DFT results

## MgNiO2 (space group R-3m)
PBE results
cell parameter a: 3.012 angstrom
lattice constant c: 14.42 angstrom
mass density: 5.057 g/cm^3
mean NN distance: 2.110 angstrom

## CoFe (space group Cmmm), -1% biaxial strain in the (001) plane
PBEsol results
cell parameter a: 2.761 angstrom
unit-cell parameter b: 3.961 angstrom
lattice constant c: 3.985 angstrom
mass density: 8.747 g/cm^3
mean NN distance: 2.414 angstrom
shortest Co–X distance (X in the first shell): 2.414 angstrom
experiment: unstrained CoFe (phase not stated): density 8031 kg/m³

## TiZrLa2O7 (space group Cmc2_1)
PBEsol results
cell parameter a: 3.989 angstrom
unit-cell parameter b: 26.87 angstrom
lattice constant c: 5.552 angstrom
mass density: 5.903 g/cm^3
mean NN distance: 2.036 angstrom
shortest Ti–X distance (X in the first shell): 1.773 angstrom

## Al2GaAs3 (space group P3m1)
r2SCAN results
cell parameter a: 4.013 angstrom
lattice constant c: 9.826 angstrom
mass density: 4.222 g/cm^3
mean NN distance: 2.456 angstrom

## ZrC (space group P6_3mc), started as P63mc (form 1)
PBEsol results
cell parameter a: 3.647 angstrom
lattice constant c: 44.12 angstrom
mass density: 5.396 g/cm^3
mean NN distance: 2.170 angstrom
shortest distance between zirconium and a neighbouring atom: 2.140 angstrom
experiment: ZrC (Fm-3m): density 6.7 g/cm³ (theoretical density)

## FeMn2Ca3Ge6 (space group Immm)
PBE results
cell parameter a: 5.528 angstrom
unit-cell parameter b: 8.280 angstrom
lattice constant c: 19.10 angstrom

## Ba4RbSb3O (space group I4/mcm), -1% biaxial strain in the (001) plane
PBE results
cell parameter a: 8.963 angstrom
lattice constant c: 16.76 angstrom
mass density: 5.012 g/cm^3
mean NN distance: 2.876 angstrom
shortest O–X distance (X in the first shell): 2.546 angstrom
first-shell O bond distance (max.): 2.546 angstrom
experiment: unstrained Ba4RbSb3O (I4/mcm): a = 8.937 Å (X-ray diffraction)

## ZrAl2BaO6 (space group R32)
PBEsol results
cell parameter a: 5.350 angstrom
lattice constant c: 13.12 angstrom
mass density: 5.796 g/cm^3
mean NN distance: 1.997 angstrom
shortest Al–X distance (X in the first shell): 1.871 angstrom
first-shell Al bond distance (max.): 2.020 angstrom